In experiments on InSb (F-43m), the volume is 34.12 Å³/atom (diffraction). Calculations on zinc-blende InSb (space group F-43m) with MACE-MPA-0 (machine-learned potential) yield a volume of 36 Å³ per atom. With Tersoff (force field), we obtain for ordered Ge₀.₃₁₂₅Si₀.₆₈₇₅ (space group Pm) (+1% isotropic strain within the (010) plane) a volume of 21 Å³ per atom. Calculations on B2 In2 N3 P1 (space group Pmm2) with DFT (LDA) yield a volume of 14 Å³ per atom. With TPSS, we obtain for Al2 As4 B1 In1 (space group P3m1) a volume of 22 Å³ per atom. Calculations on ordered Ge₀.₂₅Si₀.₇₅O₂ (space group C2/m) (+1.5% isotropic strain within the (100) plane) with DFT-PBEsol yield a volume of 8 Å³ per atom. With DFT-PBE, we obtain for ordered AlP₀.₅As₀.₅ (space group R3m) (+2.4% isotropic strain within the (0001) plane) a volume of 23 Å³ per atom. With DFT-r2SCAN, we obtain for Pb2ZrSnO6 (space group Amm2) (-2% biaxial strain in the (100) plane) a volume of 14 Å³ per atom. Experimentally, unstrained Pb2SO5 (C2/m) has a volume of 15.61 Å³/atom (diffraction). With DFT-r2SCAN, we obtain for lanarkite (Pb₂SO₅) (+1% isotropic strain within the (001) plane) a volume of 16 Å³ per atom. Calculations on K1 Mo3 S3 (space group P6₃/m) with DFT-PBE yield a volume of 22 Å³ per atom. Calculations on Hf2 N1 (space group P4₂/mnm) (+2.4% isotropic strain within the (110) plane) with PET-OMat-S (machine-learned potential) yield a volume of 16 Å³ per atom. Calculations on Bi1 O6 Sr2 Ta1 (space group P4/mmm) with DFT-PBE yield a volume of 16 Å³ per atom. Calculations on inverse perovskite Ti₃AlN (-0.75% isotropic strain within the (001) plane) with WC yield a volume of 14 Å³ per atom. Calculations on S1 Se1 Te2 W2 (space group P3m1) (+3% isotropic strain within the (0001) plane) with r2SCAN+D3(BJ) yield a volume of 23 Å³ per atom. Calculations on B2 Be3 O6 (space group P4₂/mnm) (uniaxial strain ∥ [100]: -1%) with PET-OMat-S+D3(BJ) (machine-learned potential) yield a volume of 7 Å³ per atom. When LaNiBN (P4/nmm) is measured, the volume is 13.29 Å³/atom (diffraction). Calculations on LaNiBN (space group P4/nmm) with DFT-PBEsol yield a volume of 13 Å³ per atom. As measured, Rb2PtC2 (P-3m1) has a volume of 26.08 Å³/atom (diffraction). Calculations on Rb2PtC2 (space group P-3m1) with r2SCAN+rVV10 yield a volume of 26 Å³ per atom.